Computed values

We ran r2SCANh on RbLuSe2 (space group R-3m, #166) (with the lattice vectors of RbLaSe2) and found that its calculated smallest direct gap is 3.489 eV. When HfPt3S8 (space group P-3m1) is calculated with DFT-HSE06, the calculated smallest direct gap is 1.790 eV. When CsNaZn2P2 (space group P-3m1, #164) is calculated with RS-DDH, the calculated smallest direct gap is 1.493 eV. When ordered In0.5Al0.5Sb (space group P3m1, #156) (biaxially strained by -1.5% in the (0001) plane) is calculated with DFT-PBEsol, the calculated smallest direct gap is 0.418 eV. We ran DFT-r2SCAN on Sr2TiSnO6 (space group I4/m) and found that its calculated smallest direct gap is 3.612 eV. When ordered In0.2Al0.8P (space group I-4, #82) is calculated with DFT-HSE06, the calculated smallest direct gap is 2.815 eV. We ran WC on CsRb2SbF6 (space group R3) and found that its calculated smallest direct gap is 4.467 eV. When CaSb2SnO6 (space group R3) is calculated with r2SCAN0+SOC, the calculated smallest direct gap is 5.334 eV. When Sr2SF2 (space group P-3m1, #164) is calculated with DD-r2SCANH, the calculated smallest direct gap is 5.881 eV. When wurtzite ZnTe (space group P63mc) (+1.5% uniaxial strain along [11-20], other dimensions held) is calculated with GLLB-SC, the calculated smallest direct gap is 1.880 eV. As measured, ZnTe (P63mc) has a band gap of 2.3 eV (nanostructure, micro-photoluminescence of single nanowires at room temperature). When scheelite-type ScVO4 (biaxially strained by +0.75% in the (001) plane) is calculated with r2SCANh, the calculated smallest direct gap is 3.708 eV, the energy relative to the unstrained cell is 1.295 meV/atom and the mean in-plane stress, positive in tension is 2.635 GPa. When unstrained ScVO4 (I41/amd) is measured, the optical gap is 3.49 eV (77 K, lowest band of the luminescence excitation spectrum). When BaMgB2O5 (space group C2, #5) (+1% equibiaxial strain in (100), other strain components zero) is calculated with AK13, the calculated smallest direct gap is 7.017 eV. We ran M06 on CuInAl3GaO8 (space group R3m, #160) (biaxially strained by -1.5% in the (0001) plane) and found that its calculated smallest direct gap is 2.353 eV. We ran PBE0-1/3 on SiBr4 (space group I-43m) and found that its calculated smallest direct gap is 7.023 eV. When CdBeZn2O4 (space group I-42m) is calculated with QSGW, the calculated smallest direct gap is 3.975 eV. We ran DFT-HSE06 on ottemannite Sn2S3 (-1.5% equibiaxial strain in (001), other strain components zero) and found that its calculated smallest direct gap is 1.312 eV. We ran DFT-HSE06 on CaLa2SnO6 (space group R3, #146) and found that its calculated smallest direct gap is 5.823 eV. When In2Al2SbAs3 (space group P-4m2, #115) is calculated with DFT-HSE06, the calculated smallest direct gap is 1.026 eV. We ran DFT-r2SCAN on Ga2AlP2As (space group P3m1, #156) (biaxially strained by +2.4% in the (0001) plane) and found that its calculated smallest direct gap is 1.460 eV. We ran DFT-HSE06 on CuAgB2S4 (space group I-4, #82) (biaxially strained by +1.2% in the (100) plane) and found that its calculated smallest direct gap is 3.108 eV, its energy relative to the unstrained cell is 2.029 meV/atom and its mean in-plane stress, positive in tension is 1.774 GPa. When HfSe2 (space group R-3m, #166) is calculated with evGW0@PBEsol, the calculated smallest direct gap is 2.533 eV. In the lab, HfSe2 (1T, P-3m1) shows a smallest direct gap of 2.02 eV (reflectivity). When Cu4Zn2Si2Se5S3 (space group P1, #1) (+2.25% shear deformation between [001] and [100]) is calculated with evGW0@PBEsol, the calculated smallest direct gap is 1.801 eV. We ran DFT-PBEsol on Tl2SiSe3 (space group P-1, #2) (biaxially strained by -1.6% in the (001) plane) and found that its calculated smallest direct gap is 1.324 eV. We ran DFT-HSE06 on Sr2ZnNBi (space group P21/m) and found that its calculated smallest direct gap is 0.735 eV.